- HfZr2CN2 (I4mm, #107): SevenNet-l3i5 (machine-learned potential) bulk modulus B0 251 GPa
- AgP2BiSe6 (P21, #4): PBE average nearest-neighbor distance around Ag (CN = 6) 3.069 Å
- titanium nickel silicide (Ti3NiSi4) (Pm, #6), neutral native titanium interstitial, 32-atom supercell: r²SCAN (remark: doubtful: the average over energy may be far from the value at the Fermi level itself, and can even change the other way) DOS within ~0.4 eV of EF 0.489 states/eV per atom
- Ni (nickel): WC DOS within ~0.2 eV of EF 1.614 states/eV per atom, ⟨vF⟩ 2.904 10⁵ m/s, spin polarization near the Fermi level -78.56 %, largest atomic spin magnetic moment 0.645 Bohr magnetons; vs observed: ordered moment = 0.6 μB (for Ni, reduced to saturation at 0 K)
- HgTe (P3221), I substituting for Te, under +2.25% of biaxial strain in the (0001) plane, 1 in 12: PBE (remark: doubtful: it includes the strain energy of another functional's geometry) energy of substitution 0.0 eV
- GeSi3C3Sn(11-20) surface (P3m1, #156), 5.1 Å thick film: PET-OMat-S (machine-learned potential) surface formation energy 1.1 J/m2
- ordered Zn0.5Cd0.5Ga2O4 (F-43m, #216): GFN1-xTB (tight binding) arithmetic mean of the Voigt and Reuss shear moduli 30.27 GPa, aggregate Young's modulus Y (VRH) 81.35 GPa, ω_max(Γ) of the simulation cell 530.4 cm⁻¹, ΔH_mix relative to CdGa2O4 (Fd-3m) and ZnGa2O4 (Fd-3m) -22.86 meV atom⁻¹, Voigt-Reuss-Hill Poisson ratio ν_VRH 0.344, polycrystalline longitudinal sound velocity 4.668 km s⁻¹
- chalcopyrite magnesium silicon arsenide: HSE06@PBE theoretical largest eigenvalue gap in the neighborhood of the Fermi level 1.791 eV, theoretical HOMO-LUMO gap 1.791 eV; vs observed: band gap = 1.83 eV
- InGa2PSb2 (Imm2, #44): PBEsol unit cell dimension a 4.245 Å, length of lattice vector b 4.281 Å, unit cell dimension c 18.10 Å, ρ_calc 5.338 g/cm^3, average distance from each atom to its closest neighbor 2.561 Å, minimum nearest-neighbour distance 2.457 Å
- Pd6Ge2Si (P-62m, #189): LDA DOS within ~0.2 eV of EF 0.260 states/eV per atom
- InP (indium phosphide), substitutional antimony impurity at the phosphorus site, 1/16 substitution: PBE energy of substitution 0.5 eV
- stishovite (silica), neutral silicon-site vacancy, Si-rich chemical potentials, 24 atoms per supercell, biaxial ε∥ = +1.2% in (001): vdW-DF (remark: doubtful: it includes the strain energy of another functional's geometry) ΔEf 12.6 eV
- Be3PAs (Pmm2, #25): PBEsol volume per atom 14 Å3/atom
- zirconium molybdenum nitride (ZrMoN2) (P-6m2, #187): PBE DOS within ~0.4 eV of EF 0.403 states/eV per atom
- TaNbCo4 (F-43m), W substituting for Nb, 1 in 4: PBEsol (remark: doubtful) net spin magnetisation per cell 2.573 Bohr magnetons, largest atomic spin magnetic moment 0.179 Bohr magnetons
- ordered ZnSe0.2Te0.8(11-20) surface (R3m, #160), 8.5 Å thick film: r²SCAN surface formation energy 0.3 J/m2
- ordered Hf0.5Ti0.5Si2(110) surface (F222, #22), 6.3 Å thick film: PBEsol average distance from each atom to its closest neighbor 2.486 Å, film thickness (nucleus to nucleus) 5.624 Å, minimum nearest-neighbour distance 2.418 Å
- gallium aluminum arsenide (Ga5AlAs6) (Cm, #8), (010) surface plane, 18.3 Å thick film: PBE average distance from each atom to its closest neighbor 2.483 Å, film thickness (nucleus to nucleus) 16.78 Å, minimum nearest-neighbour distance 2.463 Å
- ordered YSc2.5In0.5N4 (C222, #21): r²SCAN theoretical largest eigenvalue gap in the neighborhood of the Fermi level 0.891 eV, theoretical HOMO-LUMO gap 0.891 eV
- indium gallium aluminum phosphide (InGaAlP3) (Imm2, #44), (010) surface plane, 4.0 Å thick film: PBEsol VBM depth below vacuum 5.5 eV
- AgNO2 (silver nitrite) (Imm2, #44), 2D sheet, 2 ML: HSE06@PBE theoretical energy band gap 2.5 eV
- ordered Sn0.375Ge0.625 (P-43m, #215): LDA DOS within ~0.4 eV of EF 0.054 states/eV per atom, arithmetic mean of the Voigt and Reuss shear moduli 39.55 GPa, aggregate Young's modulus Y (VRH) 96.96 GPa, mixing enthalpy (reference states: Sn and Ge, both in space group Fd-3m) 52.37 meV atom⁻¹, Voigt-Reuss-Hill Poisson ratio ν_VRH 0.226, empirical-model Hv 5.972 GPa
- In2O3 (indium oxide) (C2/m, #12), (100) surface plane, 11.6 Å thick film: r²SCAN+D3(BJ) VBM depth below vacuum 6.5 eV; vs observed: In2O3 (Ia-3): ionisation energy = 8.15 eV
- TlI (I4/mmm), under +1% of biaxial strain in the (001) plane: HSE06 theoretical largest eigenvalue gap in the neighborhood of the Fermi level 2.937 eV, theoretical HOMO-LUMO gap 2.937 eV; vs observed: unstrained TlI (Cmcm): band gap = 2.8 eV
- cesium erbium selenide (CsErSe4) (P4/nbm, #125): HSEsol (remark: not the ground state) largest atomic spin magnetic moment 2.996 Bohr magnetons
- molybdenum rhenium sulfide (MoReS4) (Pm, #6), 2D sheet, 1-layer-thick film: r²SCAN+D3(BJ) work function φ 4.6 eV
- AlInGaB3N3P3 (P3): PBE theoretical energy band gap 0.5 eV
- face-centered tetragonal indium(001) surface, 10.8 Å thick film: PBE (remark: doubtful: it includes the strain energy of another functional's geometry) surface formation energy 0.4 J/m2; vs observed: In (I4/mmm): mean surface energy = 0.674 J/m² (high temperature, near melting point)
- NiAl2 (I4/mmm), neutral C interstitial, 27-atom cell: PBEsol maximum host-atom displacement 0.234 Å
- ordered AlAs0.5Sb0.5 (R3m, #160): PET-MAD-S 1.6+D3(BJ) (machine-learned potential) lowest zone-center optical phonon frequency (negative if imaginary) 59.74 cm⁻¹
- cubic Laves phase ZrV2, substitutional titanium impurity at the zirconium site, Ti doping level: 25%: LAK DOS within ~0.4 eV of EF 1.770 states/eV per atom
- Co-Pt-Cu compound CoPtCu (P3m1, #156), (11-20) surface plane, 6.6 Å thick film: PBEsol average distance from each atom to its closest neighbor 2.433 Å, film thickness (nucleus to nucleus) 5.301 Å, minimum nearest-neighbour distance 2.304 Å